Co6Si6Tb (P6/mmm) by PBE → V/N 12.4 A^3/atom
Mo2Si6W (C222), -1.5% biaxial strain in the (010) plane by PBE → V/N 13.3 A^3/atom
BaCaO8W2 (I-4), at 10 GPa by PBEsol → V/N 13.1 A^3/atom
Ag (Fm-3m) by LDA → V/N 16.0 A^3/atom [lab value: volume = 16.87 Å³/atom (diffraction)]
As2KMg2Na (P4mm), +1.5% biaxial strain in the (100) plane by PBEsol → V/N 25.3 A^3/atom
IrCuAl3 (P3m1), -2.4% biaxial strain in the (10-10) plane by PET-MAD-S 1.6 (machine-learned potential) → V/N 14.7 A^3/atom
B2 MnPd, +1.5% biaxial strain in the (110) plane by LDA → V/N 13.8 A^3/atom [lab value: unstrained MnPd (Pm-3m): volume = 15.63 Å³/atom (diffraction)]
ordered Mg0.8Zn0.2O (Immm) by LDA → V/N 9.1 A^3/atom
W2MoO9 (Cmmm), -1.5% biaxial strain in the (001) plane by PET-OMat-S (machine-learned potential) → V/N 15.1 A^3/atom
InAl4P3As2 (R3m), +2.4% biaxial strain in the (0001) plane by GFN1-xTB (tight binding) → V/N 23.2 A^3/atom
ZrTiO4 (Pmmn) by PBEsol+U+D3(BJ)-ATM → V/N 10.2 A^3/atom
As2Br2ScV (Pm), +0.5% uniaxial strain along [010] by PET-OMAD-S+D3(BJ) (machine-learned potential) → V/N 20.9 A^3/atom